First-principles data

ordered W0.25Mo0.75Te2 in Pmm2 (biaxially strained by +2% in the (010) plane) was studied in rev-vdW-DF2, where its calculated E_g (direct) equals 0.828 eV.

Within HSEsol, Tl2TiF6 in P-3m1 is found to have a calculated E_g (direct) of 5.403 eV.

Sr3SnSe in P3m1 was studied in DFT (PBEsol), where its calculated E_g (direct) equals 0.603 eV.

Within WC, ScInN2 in P4/mmm (+1.5% uniaxial strain along [001]) is found to have a calculated E_g (direct) of 0.859 eV.

Within HSE06@PBE, antimonselite (antimony selenide) (biaxially strained by -1.5% in the (100) plane) is found to have a calculated E_g (direct) of 1.343 eV. Experiment gives unstrained Sb2Se3 (Pnma) a smallest direct gap of 1.22 eV.

Within DFT (r2SCAN), 2H-silicon carbide in P6_3mc is found to have a calculated E_g (direct) of 4.495 eV. In the lab, SiC (3C, F-43m) shows a smallest direct gap of 5.8 eV (X5v-X1c critical point transition, assigned with band calculation, reflectivity).

Within HSE06@PBE, InGaAl4As6 in C222 is found to have a calculated E_g (direct) of 1.932 eV.

Within PBEsol0, 2H-WSe2 in P63/mmc is found to have a calculated E_g (direct) of 2.855 eV. When it is measured, the smallest direct gap is 1.69 eV (0 K, reflectance of the A exciton).

Within revPBE, ordered Cd0.8Hg0.2Te in R3m is found to have a calculated E_g (direct) of 0.254 eV. In experiments on Cd0.8Hg0.2Te (alloy, F-43m), the band gap is 1.05 eV (300 K, optical transmission).

Al3InB2N6 in P1 was studied in DFT (PBE), where its calculated E_g (direct) equals 3.529 eV.

Within DFT-LDA, Pb2SnO4 in P42/mbc (at 6 GPa) is found to have a calculated E_g (direct) of 2.119 eV.

Within GW (G0W0@PBEsol), ordered Hf0.75Zr0.25O2 in P-4m2 is found to have a calculated E_g (direct) of 6.112 eV.

ordered Sn0.1Si0.4Ge0.5 in I-4m2 was studied in hybrid DFT (HSE06), where its calculated E_g (direct) equals 0.850 eV.

Within hybrid DFT (HSE06), Sr2ZrSnO6 in I4/m (biaxially strained by -2% in the (110) plane) is found to have a calculated E_g (direct) of 6.226 eV.

Within HSE06@PBE, ε-bismuth oxide in Pccn (biaxially strained by -0.5% in the (100) plane) is found to have a calculated E_g (direct) of 3.300 eV. In the lab, unstrained Bi2O3 (β, tetragonal, P-421c) shows a band gap of 2.58 eV.

Within DFT (PBE), potassium tritelluride in Pnma is found to have a calculated E_g (direct) of 0.812 eV.